crystal; space group; method; remark; result; experimental value
CuGdSrSe3; Pnma, no. 62; HSE06 hybrid DFT; -; "high-frequency dielectric constant 6.44; refractive index (RI) 2.54; optical anisotropy Δn 0.155; below-gap reflectance 0.189; electronic polarizability αe 22.6 Å³ per formula unit"; -
Zn3MnFe8O16; P-4m2; r2SCAN+U and HSE06; -; "high-frequency dielectric constant 4.90; ionic permittivity 10.6; refractive index (RI) 2.21; optical anisotropy Δn 0.012; below-gap reflectance 0.143; electronic polarizability αe 41.0 Å³ per formula unit"; -
Fe2Cs4O5; C2/c, no. 15; HSE06 hybrid DFT; -; "high-frequency dielectric constant 3.28; refractive index (RI) 1.81; optical anisotropy Δn 0.147; below-gap reflectance 0.083; electronic polarizability αe 25.7 Å³ per formula unit"; -
Al2Ca4Si2O11; C2, no. 5; r2SCAN meta-GGA; -; "high-frequency dielectric constant 3.21; ionic permittivity 12.4; refractive index (RI) 1.79; optical anisotropy Δn 0.023; below-gap reflectance 0.081; electronic polarizability αe 20.7 Å³ per formula unit"; -
Sr6TeSe5; C2/m, no. 12; HSE06 hybrid DFT; -; "high-frequency dielectric constant 4.80; refractive index (RI) 2.19; optical anisotropy Δn 0.001; below-gap reflectance 0.139; electronic polarizability αe 50.4 Å³ per formula unit"; -
TeSe3O; P1, no. 1; HSE06 hybrid DFT; -; "high-frequency dielectric constant 7.94; refractive index (RI) 2.82; optical anisotropy Δn 0.597; below-gap reflectance 0.227; electronic polarizability αe 21.3 Å³ per formula unit"; -
MgCu2SiSe4; I-42m, no. 121; r2SCAN meta-GGA; -; "high-frequency dielectric constant 7.19; ionic permittivity 2.05; refractive index (RI) 2.68; optical anisotropy Δn 0.135; below-gap reflectance 0.209; electronic polarizability αe 28.2 Å³ per formula unit"; -
Sr3BaO4; Cmmm, no. 65; HSE06 hybrid DFT; -; "high-frequency dielectric constant 3.46; refractive index (RI) 1.86; optical anisotropy Δn 0.001; below-gap reflectance 0.091; electronic polarizability αe 15.7 Å³ per formula unit"; -
Zr8Sc2O19; P-4m2, no. 115; r2SCAN meta-GGA; -; "high-frequency dielectric constant 5.01; ionic permittivity 41.0; refractive index (RI) 2.24; optical anisotropy Δn 0.095; below-gap reflectance 0.146; electronic polarizability αe 45.0 Å³ per formula unit"; -
NbNa2F6; P4_2/mnm, no. 136; HSE06 hybrid DFT; -; "high-frequency dielectric constant 1.99; refractive index (RI) 1.41; optical anisotropy Δn 0.016; below-gap reflectance 0.029; electronic polarizability αe 7.58 Å³ per formula unit"; -
Mg7Cu2O9; P-1, no. 2; r2SCAN and HSE06; -; "high-frequency dielectric constant 3.49; ionic permittivity 8.55; refractive index (RI) 1.87; optical anisotropy Δn 0.119; below-gap reflectance 0.092; electronic polarizability αe 18.3 Å³ per formula unit"; -
Cu3Sr2O5; Immm, no. 71; PBEsol+U; has imaginary modes; "high-frequency dielectric constant 9.20; refractive index (RI) 3.03; optical anisotropy Δn 1.237; below-gap reflectance 0.254; electronic polarizability αe 21.5 Å³ per formula unit; maximum polar LO phonon wavenumber 576 cm-1"; -
Li2Al2Si3O10·2H2O; Fdd2, no. 43; r2SCAN meta-GGA; -; "high-frequency dielectric constant 2.26; ionic permittivity 3.82; refractive index (RI) 1.50; optical anisotropy Δn 0.010; below-gap reflectance 0.040; electronic polarizability αe 18.6 Å³ per formula unit"; -
lanthanum orthotantalate; I4_1/a, no. 88; r2SCAN meta-GGA; -; "high-frequency dielectric constant 4.15; ionic permittivity 11.5; refractive index (RI) 2.04; optical anisotropy Δn 0.035; below-gap reflectance 0.117; electronic polarizability αe 10.4 Å³ per formula unit"; LaTaO4 (monoclinic P21/c): electronic permittivity = 4.63 (ceramic, 300 K, infrared reflectivity fit)
CsKNi(CN)4; C2/c; r2SCAN meta-GGA; -; "high-frequency dielectric constant 2.58; ionic permittivity 3.00; refractive index (RI) 1.61; optical anisotropy Δn 0.198; below-gap reflectance 0.054; electronic polarizability αe 17.6 Å³ per formula unit"; -
Mg3CdTe4; P-43m; HSE06 hybrid DFT; -; "high-frequency dielectric constant 5.44; refractive index (RI) 2.33; optical anisotropy Δn 0.000; below-gap reflectance 0.160; electronic polarizability αe 38.4 Å³ per formula unit"; -